First-principles data

At the PBE level, NiCoSi4 (space group C2/m) shows a volume of 13.0 Å³/atom.
According to MACE-MPA-0 (machine-learned potential), Pd4GeSi (space group Pmmn) has a lowest optical phonon at the zone centre (negative if imaginary) of -94.14 cm⁻¹.
According to PBEsol, a 2D sheet of MoS2 has a theoretical smallest direct gap of 1.815 eV.
At the HSE06@PBE level, Na2Tl2PBr (space group P4mm) (with the lattice vectors of Cs2Na2PBr) shows a theoretical smallest direct gap of 1.067 eV.
At the PBE level, TiO2 (space group Fm-3m) (with the lattice vectors of ZrO2) shows an elastic constant C11 of 377.1 GPa, an elastic constant C12 of -17.41 GPa and an elastic constant C44 of -4.50 GPa.
At the LDA level, a sheet of Sb2Se3 shows a theoretical smallest direct gap of 0.866 eV.
At the PBEsol level, Zr2AgScO6 (space group I-42m) shows a formation energy of -2.81 eV/atom.
According to PBE, perovskite VLaO3 (space group Pnma) (nonmagnetic calculation) (remark: doubtful) has an energy relative to the ferromagnetic start of 263.3 meV per V atom.
According to PBE+D3(BJ), Au2Sr (space group P6/mmm) (biaxial ε_∥ = -1%, (0001) plane) has a volume of 24.7 Å³/atom. As measured, unstrained Au2Sr (Imma) has a volume of 24.15 Å³/atom (diffraction).
At the PET-OMat-S (machine-learned potential) level, Al4VHgSe8 (space group F-43m) shows a volume of 23.0 Å³/atom.
At the PBE level, AgAs2 (space group Pnnm) shows a lattice constant a of 3.849 Å, a lattice constant b of 7.949 Å, a lattice constant c of 4.526 Å, a density of 6.181 g/cm³, a mean distance to the nearest neighbour of 2.546 Å and a shortest distance from Ag to another atom of 2.625 Å.
At the PET-OMat-S+D3(BJ) (machine-learned potential) level, Mo2WS4Se2 (space group Cm) (+0.75% axial strain in the [010] direction) shows a volume of 18.3 Å³/atom.
At the PBE level, Pt5S7Se3 (space group P3m1) (30% unlike-species pairs, P3m1 ordering) (remark: doubtful: it includes the strain energy of another functional's geometry) shows an energy relative to the P3m1 order with 20% unlike pairs of -0.033 meV/atom.
According to LDA, Cr2CN (space group R-3m) (ferromagnetic) has a magnetic moment of 0.70 μB/atom.
According to LDA, BP (space group P-6m2) (biaxial ε_∥ = +1%, (0001) plane) (remark: doubtful: the k-points may have missed a band edge, or a crossing of bands) has a hole mass (harmonic mean over directions) of 0.333 m_e.
At the PBEsol+D3(BJ)-ATM level, Al2PAs (space group P3m1) (+1.2% shear deformation between [0001] and [1-100]) shows a hole mass (harmonic mean over directions) of 0.358 m_e, an energy relative to the unstrained cell of 0.312 meV/atom and a shear stress of 0.394 GPa.
At the MACE-MPA-0 (machine-learned potential) level, VCdO3 (space group Cmcm) (remark: without LO-TO splitting) shows a highest zone-center phonon of 865 cm-1.
At the LDA level, a sheet of TaS2 shows a density of states within about 0.2 eV of the Fermi level of 0.525 states/eV per atom.
At the PBEsol level, TaNb2VC2 (space group Cm) shows a density of states within about 0.2 eV of the Fermi level of 0.386 states/eV per atom.
According to PBEsol, Ti3ZrSi4 (space group Pmmm) (+2% axial strain in the [100] direction) has a density of states within about 0.2 eV of the Fermi level of 0.569 states/eV per atom, an energy relative to the unstrained cell of 2.066 meV/atom and a uniaxial stress, positive in tension of 2.194 GPa.
According to rev-vdW-DF2, Mo5ZrN6 (space group C2/m) (biaxial ε_∥ = +3%, (010) plane) has a density of states within about 0.4 eV of the Fermi level of 0.438 states/eV per atom.
According to PBE, AlGaNAs (space group P3m1) has a lattice constant a of 3.620 Å, a lattice constant c of 6.033 Å, a density of 4.503 g/cm³, a mean distance to the nearest neighbour of 2.078 Å, a shortest distance from As to its first shell of neighbours of 2.373 Å and a longest distance from As to its first shell of neighbours of 2.474 Å.
According to GFN1-xTB (tight binding), GeSi2 (space group C2/m) has a theoretical band gap of 0.33 eV.
According to PBE, a 2D sheet of Ge2PBr (ε = +2.4% along the shortest lattice translation, zero transverse strain) has an electron effective mass of 0.18 m_e.
According to PET-MAD-S 1.6+D3(BJ) (machine-learned potential), a sheet of Sb2SeTe2 (+0.5% biaxial strain in its plane) (remark: without LO-TO splitting) has a highest zone-center phonon of 191 cm-1.
According to AM05, LiAlNb2O6 (space group Pmm2) has a density of states within about 0.2 eV of the Fermi level of 0.401 states/eV per atom.
At the revTPSS level, ZrHf3O8 (space group I-42m) shows a theoretical smallest direct gap of 4.542 eV.
At the PBE level, ZnSO4 (space group F-43m) (pressurized to 4.5 GPa) shows a volume of 19.2 Å³/atom. Experiment gives ZnSO4 (Pnma) at ambient pressure a volume of 11.48 Å³/atom (diffraction).
According to MACE-MPA-0 (machine-learned potential), RuFe (space group P4/nmm) has a formation energy of 0.13 eV/atom.
At the PBE level, Ga3PAs2 (space group Cm) shows a volume of 22.7 Å³/atom.
According to r2SCAN0, Na2H4NiSe2O10 (space group P-1) (+2% biaxial strain in the (100) plane) has a theoretical band gap of 6.04 eV.
According to PET-OMat-S (machine-learned potential), Co3Fe13 (space group P4/mmm) has a formation energy of -0.03 eV/atom.